Simulation summary

Formula; Space group; Case; Method; Remark; Volume per atom [Å³ per atom]; observed
Co₆RhNi; Pmm2; -; DFT (PBEsol); -; 10.9; -
NiWO4; P2/c; at 8 GPa; DFT (PBEsol); -; 10.0; NiWO4 (P2/c) at ambient pressure: volume = 10.65 Å³/atom (diffraction)
Cu₂CdGeTe₄; Ama2; -; DFT (PBEsol); -; 28.4; -
Ba₂MgMoO₆; Fm3̄m; -; r2SCAN meta-GGA; -; 13.3; -
Ta₂MoWCo₈; P4̄m2; -; vdW-DF3-opt1; -; 11.9; -
Ti5Al2C3; R-3m; +1% biaxial strain in the (11-20) plane; SevenNet-l3i5 (machine-learned potential); -; 13.5; -
Pb₂ZnOsO₆; I4/m; -; DFT (PBEsol); -; 12.4; -
SrAg₃; R3̄m; -; MACE-MPA-0 (machine-learned potential); -; 25.9; -
V3Cr5; P4/mmm; -1% biaxial strain in the (110) plane; r2SCAN meta-GGA; -; 11.8; -
Hf₂Ru₂SiGe₃; Amm2; -; HSE06 hybrid DFT; -; 15.9; -
Ba2Zn7Ga; P-4m2; -; PET-OMat-S (machine-learned potential); -; 22.8; -
PbBeZn₂Te₄; P3m1; -; HSE06 hybrid DFT; -; 30.7; -
brownmillerite Sr2In2O5; Ima2; -0.8% biaxial strain in the (100) plane; r2SCAN meta-GGA; -; 15.6; unstrained Sr2In2O5 (Ima2): volume = 15.46 Å³/atom (diffraction)
Ga2TaSbO8; Cmmm; at 9 GPa; r2SCAN meta-GGA; -; 10.5; -
HfSeI₂; R3m; -; DFT-LDA; doubtful: it relaxed to a cell whose proportions differ from the given one's by over 8%; 31.0; -
MnFeCo₄Ga₂; R3m; +2.4% biaxial strain in the (11-20) plane; MACE-MPA-0 (machine-learned potential); -; 12.3; -
Ba₂Bi₂O₇; C2/m; -; r2SCAN meta-GGA; -; 21.7; -
Ta₄CuAgGa₂; Pm; -; HSE06 hybrid DFT; -; 16.7; -
NbMo₂S₃Se₃; Cm; -; r2SCAN+D3(BJ); -; 19.6; -
SrZn5P4; P-3m1; -; r2SCAN meta-GGA; -; 18.5; -
Zr₂PdNi₃Al₂; P3m1; -; EAM (force field); -; 16.2; -
Cs₃SO₄H; P4̄3m; -; HSE06 hybrid DFT; -; 24.2; -
FeRhPtNi; Pmmm; -; DFT (PBEsol); -; 12.9; -
Ti5Mo4Ni; P4/mmm; -; MACE-MPA-0 (machine-learned potential); -; 15.5; -
GdCoAl2; Cmmm; -; MACE-MPA-0 (machine-learned potential); -; 18.5; -
CsUF₆; R3̄; -; HSE06 hybrid DFT; -; 20.7; volume = 19.58 Å³/atom (diffraction)
C5H13Cl3N2Cd; P21; -; r2SCAN+D3(BJ); -; 11.3; -
Ag₄InSn₂Sb; Pmm2; -; DFT (PBEsol); -; 21.4; -
Ti₈SiGeC₄S₂; Imm2; at 16 GPa; r2SCAN meta-GGA; -; 11.9; -
CsBrF6; R-3m; -; DFT-LDA; -; 16.5; CsBrF6 (R-3): volume = 17.48 Å³/atom (diffraction)
Ru₂PtAl₃; Cmmm; -; MACE-MPA-0 (machine-learned potential); -; 13.7; -
NiAs-type CoAs; -; -; DFT-LDA; -; 12.9; CoAs (Cmcm): volume = 13.43 Å³/atom (diffraction)